NiPdRuSi6 (Imm2) by r2SCAN meta-GGA => mass density 5.534 g/cm3, mean distance to the closest neighbouring atom 2.362 angstrom, lattice constant a 3.873 angstrom, b-axis lattice constant 5.703 angstrom, unit cell dimension c 11.81 angstrom, mean bond length between the Ru site and its 8 nearest neighbours 2.436 angstrom
Bi2Sn2Te5 (R3m) by rev-vdW-DF2 => mass density 6.930 g/cm3, mean distance to the closest neighbouring atom 3.070 angstrom, lattice constant a 4.417 angstrom, unit cell dimension c 55.04 angstrom, mean bond length between the Sn site and its 3 nearest neighbours 3.009 angstrom
calcite-type ScBO3 (R-3c) by GGA-PBE => mass density 3.347 g/cm3, mean distance to the closest neighbouring atom 1.540 angstrom, lattice constant a 4.801 angstrom, unit cell dimension c 15.47 angstrom, mean bond length between the Sc site and its 6 nearest neighbours 2.147 angstrom; vs experiment: density 3.45 g/cm³ (calcite type), a = 4.754, c = 15.277 Å (powder, X-ray diffraction at ambient conditions)
Nb2C (Pbcn) by GGA-PBE => mass density 7.784 g/cm3, mean distance to the closest neighbouring atom 2.179 angstrom, lattice constant a 4.970 angstrom, b-axis lattice constant 6.249 angstrom, unit cell dimension c 5.435 angstrom, mean bond length between the Nb site and its 3 nearest neighbours 2.196 angstrom; vs experiment: Nb2C (Fe2N type, P63/mmc): density 7800 kg/m³
GeC2O6 (C222) by GGA-PBEsol => mass density 3.389 g/cm3, mean distance to the closest neighbouring atom 1.421 angstrom, lattice constant a 4.454 angstrom, b-axis lattice constant 8.234 angstrom, unit cell dimension c 5.148 angstrom, mean bond length between the C site and its 4 nearest neighbours 1.391 angstrom
In4TeSeS2 (P3m1), P3m1 order with 0% unlike pairs by PBE+D3(BJ) => mass density 5.188 g/cm3, mean distance to the closest neighbouring atom 2.649 angstrom, lattice constant a 4.033 angstrom, unit cell dimension c 33.17 angstrom
YNbO4 (P-4m2) by GGA-PBEsol => mass density 6.041 g/cm3, mean distance to the closest neighbouring atom 2.088 angstrom, lattice constant a 3.555 angstrom, unit cell dimension c 5.347 angstrom, mean bond length between the Y site and its 4 nearest neighbours 2.164 angstrom; vs experiment: YNbO4 (C2/c): density 5.52 g/cm³
BiAuS2 (P3m1) by GGA-PBEsol => mass density 7.495 g/cm3, mean distance to the closest neighbouring atom 2.574 angstrom, mean first-shell distance at the S site 2.613 angstrom